1. Bi4Ce3Pd3 in I-43d: rVV10 unit cell dimension a 10.162 Å [measured: a = 10.058 Å (cubic Y3Sb4Au3 type, XRD)]
2. Eu2O6S in C2/c: HSEsol unit cell dimension a 13.694 Å, cell length b 4.138 Å, cell parameter along the c axis 8.015 Å, crystallographic angle β 107.37 deg
3. LuNiSi3 in Cmmm: HSE06+D3 unit cell dimension a 3.820 Å, cell length b 20.559 Å, cell parameter along the c axis 3.814 Å
4. TlSe-type InTe2Tl: r2SCAN meta-GGA unit cell dimension a 8.659 Å, cell parameter along the c axis 7.277 Å [measured: a = 8.478, c = 7.186 Å (diffraction)]
5. δ-AsNaSe2: r2SCAN+rVV10 unit cell dimension a 5.810 Å, cell length b 24.042 Å, cell parameter along the c axis 11.817 Å [measured: a = 5.83, b = 24.27, c = 11.82 Å (diffraction, on the paper's own axes)]
6. antifluorite K2O: HSEsol unit cell dimension a 6.295 Å [measured: a = 6.45 Å (anti-fluorite, 298 K)]
7. Li2Mo2O11Se2 in Pmn21: BLYP unit cell dimension a 8.522 Å, cell length b 17.215 Å, cell parameter along the c axis 19.878 Å
8. Ga5O12Y3 in Ia-3d: r2SCAN meta-GGA unit cell dimension a 12.282 Å [measured: a = 12.277 Å (cubic)]
9. O5S2Sm2Ti2 in I4/mmm: r2SCANh unit cell dimension a 3.807 Å, cell parameter along the c axis 23.101 Å [measured: a = 3.819, c = 22.964 Å (diffraction)]
10. LiGaO2 in Pna21: DFT (PBEsol) unit cell dimension a 5.398 Å, cell length b 6.365 Å, cell parameter along the c axis 5.014 Å [measured: a = 5.406, b = 6.38, c = 5.013 Å (beta, orthorhombic, Pna2_1 setting, X-ray powder diffraction, on the paper's own axes)]
11. ZrGeTe4 in Cmc21: RPBE (remark: it relaxed far from the starting structure) unit cell dimension a 4.071 Å, cell length b 21.758 Å, cell parameter along the c axis 11.284 Å [measured: a = 3.979, b = 15.93, c = 10.996 Å (150 K, diffraction, on the paper's own axes)]
12. CsCl-type AuCs in Pm-3m: DFT-LDA unit cell dimension a 4.046 Å [measured: a = 4.263 Å (X-ray diffraction)]
13. In2O16Rb2Te6 in P-1: DFT-LDA unit cell dimension a 5.710 Å, cell length b 7.383 Å, cell parameter along the c axis 10.920 Å, α 79.24 deg, crystallographic angle β 89.48 deg, unit-cell parameter γ 70.75 deg
14. KAl3(SO4)2(OH)6 in R-3m: LAK unit cell dimension a 6.997 Å, cell parameter along the c axis 17.224 Å [measured: a = 6.97, c = 17.39 Å (alunite)]
15. pyrite-type P2Si in Pa-3: DFT (PBEsol) unit cell dimension a 5.693 Å [measured: a = 5.707 Å (298 K, diffraction)]
16. F12H24N6O12S3Sb4 in P3: DFT-LDA unit cell dimension a 16.628 Å, cell parameter along the c axis 7.299 Å [measured: a = 16.993, c = 7.514 Å (trigonal, single crystal, 153 K, X-ray diffraction)]
17. Magnéli phase O9V5: r2SCAN+D3 unit cell dimension a 5.466 Å, cell length b 6.963 Å, cell parameter along the c axis 8.342 Å, α 69.40 deg, crystallographic angle β 74.99 deg, unit-cell parameter γ 70.63 deg [measured: a = 5.467, b = 7.007 Å (X-ray diffraction, on the paper's own axes)]
18. HgCl2 in Pnma: r2SCAN+D3 unit cell dimension a 12.697 Å, cell length b 5.906 Å, cell parameter along the c axis 4.304 Å [measured: a = 12.735, b = 5.963, c = 4.325 Å (diffraction, on the paper's own axes)]
19. BaAl4Se7 in Pc: r2SCAN meta-GGA unit cell dimension a 7.684 Å, cell length b 6.572 Å, cell parameter along the c axis 14.829 Å, crystallographic angle β 121.00 deg
20. RhGa3 in P42/mnm: r2SCAN meta-GGA unit cell dimension a 6.487 Å, cell parameter along the c axis 6.588 Å [measured: a = 6.481, c = 6.527 Å (powder XRD)]
21. CsInTe2 in C2/c: DFT (PBE) unit cell dimension a 12.673 Å, cell length b 12.673 Å, cell parameter along the c axis 18.498 Å, crystallographic angle β 99.84 deg
22. klockmannite CuSe: revPBE+D3 unit cell dimension a 3.951 Å, cell parameter along the c axis 17.045 Å [measured: a = 3.94, c = 17.25 Å (klockmannite, approximately B18 type, subcell; superstructure a'=12a)]
23. beta-Ba2O4Ti: revPBE unit cell dimension a 6.274 Å, cell length b 7.804 Å, cell parameter along the c axis 12.131 Å, crystallographic angle β 117.67 deg
24. B2 AlPd: vdW-DF2 unit cell dimension a 3.140 Å [measured: a = 3.05 Å (CsCl type)]
25. BiCl6Cs2Na in Fm-3m: HSEsol unit cell dimension a 10.812 Å [measured: a = 10.839 Å (cubic double perovskite, single crystal, 300 K, X-ray diffraction)]
26. AlB2-type B2Y: PBE0 unit cell dimension a 3.288 Å, cell parameter along the c axis 3.846 Å [measured: a = 3.304, c = 3.846 Å (AlB2 type)]
27. zinc blende MgS: BLYP unit cell dimension a 5.746 Å [measured: a = 5.62 Å (zincblende)]
28. baryte (BaO4S): LAK unit cell dimension a 8.949 Å, cell length b 5.467 Å, cell parameter along the c axis 7.194 Å [measured: a = 8.88 Å (oP24, on the paper's own axes)]
29. CdI6Tl4 in P4/mnc: OFR2 unit cell dimension a 9.070 Å, cell parameter along the c axis 9.662 Å [measured: a = 9.222, c = 9.603 Å (Tl4HgBr6 type)]
30. Ba2YGaTe5 in Cmc21: HSEsol unit cell dimension a 4.431 Å, cell length b 20.061 Å, cell parameter along the c axis 13.988 Å [measured: a = 4.441, b = 20.035, c = 14.053 Å (153 K, diffraction, on the paper's own axes)]
31. tetragonal MoSi2: vdW-DF2 unit cell dimension a 3.289 Å, cell parameter along the c axis 8.005 Å [measured: a = 3.2, c = 7.861 Å (tetragonal CaC2 type)]
32. Ga4Se7Sn in Pc: r2SCAN meta-GGA unit cell dimension a 7.645 Å, cell length b 6.742 Å, cell parameter along the c axis 13.155 Å, crystallographic angle β 106.49 deg [measured: a = 7.577, b = 6.666, c = 13.023 Å (293 K, X-ray diffraction, on the paper's own axes)]